Calculated properties

- C2H3AuClN in P2_1/m, at 0.5 GPa: HSE06+D3(BJ) computed minimum vertical band gap 4.670 eV
- VPd3 in Pm-3m, +3% uniaxial strain along [001]: MEAM (force field) strain energy E_s 4.463 meV per atom, tension-positive uniaxial stress 3.410 GPa
- CoRuAs in F-43m: WC cell volume per atom 14.1 Å³/atom
- ScRhSnAl4 in P4/mmm: DFT (PBEsol) (remark: without LO-TO splitting) highest phonon wavenumber at q = 0 (without LO–TO splitting) 367 cm-1
- Cr2MoVN4 in P3m1, P3m1 order with 9% unlike pairs: hybrid DFT (HSE06) (remark: doubtful: it includes the strain energy of another functional's geometry) E_rel (reference: P-6m2 ordering, 18% unlike pairs) 67.09 meV per atom
- CdMnSe2 in Cm, +0.8% biaxial strain in the (001) plane: PET-OMat-S (machine-learned potential) cell volume per atom 28.0 Å³/atom
- NiTl2F6 in P-3m1: hybrid DFT (HSE06) computed minimum vertical band gap 2.010 eV
- C8H12O4 in P-1, at 8 GPa: DD-r2SCANH computed band gap 6.57 eV
- LuS2 in C2/m: DFT (r2SCAN) Hill-averaged shear modulus G_H 37.82 GPa, aggregate Young's modulus Y (VRH) 98.10 GPa, VRH Poisson's ratio 0.297, longitudinal sound velocity v_l (polycrystalline) 4.624 km/s, transverse wave speed c_T in a polycrystalline solid 2.485 km/s
- CdBe4S3Te2 in Imm2, +1.12% shear strain between [001] and [100]: hybrid DFT (HSE06) computed band gap 1.59 eV
- YTiPt6 in P4/mmm: hybrid DFT (HSE06) computed band gap 0.00 eV
- SrCu2O2 in I4_1/amd: HSE12 computed band gap 3.69 eV [experiment: band gap 3.3 eV]
- Ca2MnI6 in P-31m, at 0.5 GPa: r2SCAN+rVV10 highest spin magnetic moment among all atomic sites 4.480 μB
- SrPtCuZn in R3m: DFT (r2SCAN) computed band gap 0.00 eV
- Ag3AsSe3 in R3c: vdW-DF computed band gap 0.94 eV
- Al6Se5S in P3m1: rev-vdW-DF2 formation energy from the elements -0.78 eV atom⁻¹
- Sc6WO12 in R-3, +2% uniaxial strain along [1-100]: hybrid DFT (HSE06) computed band gap 4.71 eV
- Cu2SiSe3 in Cm, Cm order with 56% unlike pairs: AM05 (remark: doubtful: it includes the strain energy of another functional's geometry) ΔE vs. Imm2 order -0.011 meV per atom
- Ti6Ga2Se in Fm-3m: SG4 (remark: doubtful: the gap is so narrow that the bands may be inverted) m_e* 0.92 m_e
- Ag8Zr in I4/mmm: hybrid DFT (HSE06) lowest ω_opt(Γ) (< 0 if imaginary) 70.73 cm-1
- Ti3Bi2Sb in Cmcm: MACE-MPA-0 (machine-learned potential) cell volume per atom 21.6 Å³/atom
- Ni2AuIn in P4/mmm: hybrid DFT (HSE06) (remark: doubtful: it includes the strain energy of another functional's geometry) formation energy from the elements -0.13 eV atom⁻¹
- Mn2CoN in P-6m2: SevenNet-0 (machine-learned potential) bulk modulus B 160 GPa
- TlInSe in C2/m: DFT (r2SCAN) a 13.20 Å, b-axis lattice constant 4.244 Å, length of lattice vector c 7.809 Å, density 7.235 g/cm³, average nearest-neighbor distance ⟨d_NN⟩ 2.890 Å, cell angle beta (conventional cell) 123.3 °